Computed values

formula, space group, system, functional, result, lab value
TiCo6Ge6 (titanium cobalt germanide), "P6/mmm, No. 191", -3% biaxial strain in the (0001) plane, PBEsol, cell length a 4.812 angstrom; c 7.776 angstrom; volumetric mass density 8.915 g/cm3; mean distance to the closest neighbouring atom 2.417 angstrom; shortest Co nearest-neighbour distance 2.379 angstrom; longest Co bond length in the first coordination shell 2.496 angstrom, -
HfRhGe (hafnium rhodium germanide), "P-62m, No. 189", at 2 GPa, PBEsol, cell length a 6.534 angstrom; c 3.886 angstrom; volumetric mass density 12.28 g/cm3; mean distance to the closest neighbouring atom 2.591 angstrom, "HfRhGe (P-62m) at ambient pressure: a = 6.591, c = 3.882 Å (X-ray powder diffraction)"
GeSi3O8, C2/m, +3% biaxial strain in the (100) plane, PBE, cell length a 8.357 angstrom; lattice constant b 5.665 angstrom; c 4.428 angstrom; volumetric mass density 4.513 g/cm3; mean distance to the closest neighbouring atom 1.820 angstrom; shortest Si nearest-neighbour distance 1.800 angstrom, -
Mn3CrGeO7, P63, -, PBE+U, cell length a 8.093 angstrom; c 5.055 angstrom, -
NbTi3O8 (niobium titanium oxide), "P2/m, No. 10", +1% biaxial strain in the (010) plane, PBEsol, cell length a 4.704 angstrom; lattice constant b 2.933 angstrom; c 9.415 angstrom; volumetric mass density 4.660 g/cm3; mean distance to the closest neighbouring atom 1.968 angstrom; shortest Ti nearest-neighbour distance 1.931 angstrom, -
AuTlSe2 (gold thallium selenide), "I-4m2, No. 119", +0.5% biaxial strain in the (001) plane, r²SCAN, cell length a 3.795 angstrom; c 14.43 angstrom; volumetric mass density 8.936 g/cm3; mean distance to the closest neighbouring atom 2.719 angstrom; shortest Se nearest-neighbour distance 2.519 angstrom; longest Se bond length in the first coordination shell 2.519 angstrom, -
HfTiV2O8 (hafnium titanium vanadium oxide), "P2, No. 3", -, PBE, cell length a 5.430 angstrom; lattice constant b 5.442 angstrom; c 5.566 angstrom; volumetric mass density 5.273 g/cm3; mean distance to the closest neighbouring atom 1.933 angstrom; β (conventional cell) 119.1 degrees, -
La-Cr-Co-Ga compound La2CrCo2Ga5, "Ibam, No. 72", -, PBE, cell length a 10.21 angstrom; lattice constant b 12.78 angstrom; c 5.719 angstrom, -